1. cubic Laves phase Co2Zr: r²SCAN+D4 total magnetic moment per atom 0.67 Bohr magnetons per atom
2. monoclinic tungsten(IV) oxide: optB88-vdW total magnetic moment per atom 0.00 Bohr magnetons per atom
3. Co2FeSi [Fm-3m]: GGA-PBE total magnetic moment per atom 1.37 Bohr magnetons per atom [experiment: saturation moment per atom 1.492 μB (L2_1 Heusler, 5 K, SQUID magnetometry)]
4. pyrite-type MnSe2 [Pa-3]: r2SCAN meta-GGA (remark: in its own antiferromagnetic order) total magnetic moment per atom 0.00 Bohr magnetons per atom [experiment: MnSe2 (P-3m1): saturation moment per atom 1.3 μB (monolayer, film, approximate, MBE-grown on GaSe-seeded GaAs)]
5. gadolinium(III) nitride (GdN) [Fm-3m]: r2SCAN meta-GGA total magnetic moment per atom 3.50 Bohr magnetons per atom [experiment: saturation moment per atom 3.3 μB (0 K)]
6. cubic perovskite potassium trifluoronickelate: vdW-DF2 (remark: in its own antiferromagnetic order) total magnetic moment per atom 0.00 Bohr magnetons per atom
7. dicobalt boride (Co2B) [I4/mcm]: GGA-PBE total magnetic moment per atom 0.69 Bohr magnetons per atom [experiment: saturation moment per atom 0.507 μB (printed per 3d atom)]
8. Ba2YbTaO6 [Fm-3m]: HSEsol total magnetic moment per atom 0.10 Bohr magnetons per atom
9. copper monofluoride (CuF) [F-43m]: rVV10 total magnetic moment per atom 0.04 Bohr magnetons per atom
10. CdI2-type nickel ditelluride: AM05 total magnetic moment per atom 0.00 Bohr magnetons per atom
11. cubic Laves phase Fe2Lu: r²SCAN+rVV10 total magnetic moment per atom 1.23 Bohr magnetons per atom [experiment: saturation moment per atom 0.99 μB (C15)]
12. calcite-type FeBO3 [R-3c]: r²SCAN+rVV10 (remark: in its own antiferromagnetic order) total magnetic moment per atom 0.00 Bohr magnetons per atom
13. thulium nickel borocarbide (TmNi2B2C) [I4/mmm]: BEEF-vdW (remark: 4f moments left out) total magnetic moment per atom 0.00 Bohr magnetons per atom
14. monoclinic sodium nickel dioxide: r²SCAN0 (remark: in its own antiferromagnetic order) total magnetic moment per atom 0.00 Bohr magnetons per atom
15. EuKPSe4 [P2_1/m]: HSE06 hybrid DFT total magnetic moment per atom 1.00 Bohr magnetons per atom
16. B20 manganese silicide: B3LYP (remark: in its own antiferromagnetic order) total magnetic moment per atom 0.00 Bohr magnetons per atom [experiment: saturation moment per atom 0.2 μB (cubic B20, single crystal, SQUID magnetometry)]